Simulation summary

Calculations on ordered SnS₀.₅Se₀.₂₅Te₀.₂₅ [#6] (under biaxial strain of -1% in the (001) plane) with rev-vdW-DF2 yield a lattice constant a of 4.522 Å, a lattice constant b of 4.126 Å, a lattice constant c of 23.32 Å, a density of 5.691 g/cm³, a mean distance to the nearest neighbour of 2.728 Å and a shortest distance from Se to its first shell of neighbours of 2.763 Å.
Calculations on Nb₅MoC₃N₃ [#156] (under biaxial strain of -1.5% in the (0001) plane) with r2SCAN meta-GGA yield a lattice constant a of 2.967 Å, a lattice constant c of 16.64 Å, a density of 8.356 g/cm³, a mean distance to the nearest neighbour of 2.172 Å, a shortest distance from Nb to its first shell of neighbours of 2.149 Å and a longest distance from Nb to its first shell of neighbours of 2.302 Å.
Calculations on ordered Ba₀.₅Sr₀.₅Zr₀.₅Ti₀.₅O₃ [#25] with DFT (PBE) yield a lattice constant a of 5.755 Å, a lattice constant b of 5.762 Å, a lattice constant c of 4.210 Å, a density of 5.473 g/cm³, a mean distance to the nearest neighbour of 2.127 Å and a shortest distance from Ba to its first shell of neighbours of 2.859 Å.
With DFT (PBEsol), we obtain for SrPbZrRuO₆ [#82] a lattice constant a of 5.649 Å, a lattice constant c of 8.095 Å, a density of 7.498 g/cm³ and a mean distance to the nearest neighbour of 2.114 Å.
Calculations on PtNiSi₂ [#31] (at 6 GPa) with DFT (PBEsol) yield a lattice constant a of 3.463 Å, a lattice constant b of 5.288 Å, a lattice constant c of 5.688 Å, a density of 9.883 g/cm³, a mean distance to the nearest neighbour of 2.323 Å and a shortest distance from Si to its first shell of neighbours of 2.322 Å.
Calculations on Li₆CuCrF₁₂ [#148] with PBE+U yield a lattice constant a of 8.563 Å and a lattice constant c of 10.08 Å.
Calculations on Ti₂InC MAX phase (under biaxial strain of +1.5% in the (11-20) plane) with DFT (PBEsol) yield a lattice constant a of 3.139 Å, a lattice constant c of 14.24 Å, a density of 6.149 g/cm³, a mean distance to the nearest neighbour of 2.342 Å, a shortest distance from C to its first shell of neighbours of 2.109 Å and a longest distance from C to its first shell of neighbours of 2.131 Å. In the lab, unstrained Ti2InC (P63/mmc) shows a = 3.134, c = 14.077 Å (polycrystal, X-ray diffraction) and a density of 6.2 g/cm³ (theoretical density from lattice parameters).
Calculations on delafossite YCuO2 [R-3m] (+0.5% uniaxial strain along [0001]) with DFT (PBEsol) yield a lattice constant a of 3.505 Å, a lattice constant c of 17.02 Å, a density of 5.074 g/cm³, a mean distance to the nearest neighbour of 1.925 Å, a shortest distance from Cu to its first shell of neighbours of 1.811 Å and a longest distance from Cu to its first shell of neighbours of 1.811 Å. Measurements on unstrained YCuO2 (3-layer polytype, R-3m) find a = 3.53, c = 17.13 Å (powder).